Tersoff (force field) run on 3C-SiC finished: volume = 10.1 Å³ per atom [experimental value: volume = 10.35 Å³/atom (diffraction)]
PBEsol run on fluorite CdF2 in Fm-3m, at 10 GPa finished: volume = 12.1 Å³ per atom [experimental value: CdF2 (Fm-3m) at ambient pressure: volume = 13.03 Å³/atom (diffraction)]
PBEsol run on WSiC₂ in #115 finished: volume = 11.7 Å³ per atom
LDA run on HgCd₂S₃ in #156 finished: volume = 24.1 Å³ per atom
PET-OMAD-S (machine-learned potential) run on BSb in #216 finished: volume = 17.8 Å³ per atom
AM05 run on B2 AuMg in Pm-3m finished: volume = 17.4 Å³ per atom [experimental value: volume = 17.48 Å³/atom (diffraction)]
r2SCAN run on CaZn₂P₂ in #164 finished: volume = 19.0 Å³ per atom [experimental value: volume = 19.31 Å³/atom (diffraction)]
PET-MAD-S 1.6 (machine-learned potential) run on K₄ZnAs₂ in #166, (0001) in-plane biaxial strain of +1% finished: volume = 36.8 Å³ per atom [experimental value: unstrained K4ZnAs2 (R-3m): volume = 36.67 Å³/atom (293 K, diffraction)]
PET-OMAD-S+D3(BJ) (machine-learned potential) run on beta-cristobalite SiO₂ in #122 finished: volume = 14.4 Å³ per atom [experimental value: SiO2 (P3121): volume = 12.56 Å³/atom (diffraction)]
PBE run on L12 Pt₃Sn in #221 finished: volume = 16.7 Å³ per atom [experimental value: volume = 16.00 Å³/atom (diffraction)]
PBE run on cassiterite (SnO₂) finished: volume = 13.0 Å³ per atom [experimental value: volume = 11.92 Å³/atom (diffraction)]
LAK run on YHg in #221 finished: volume = 26.8 Å³ per atom [experimental value: volume = 24.96 Å³/atom (diffraction)]
r2SCAN run on B₂NP in #115, +1.5% uniaxial deformation along [001] finished: volume = 8.8 Å³ per atom
SevenNet-l3i5 (machine-learned potential) run on ZrSiC₂ in #160, +0.75% uniaxial deformation along [0001] finished: volume = 14.0 Å³ per atom
PBE run on WRu₂Al in #225 finished: volume = 14.4 Å³ per atom
r2SCAN run on Ti₃InN in #221 finished: volume = 14.7 Å³ per atom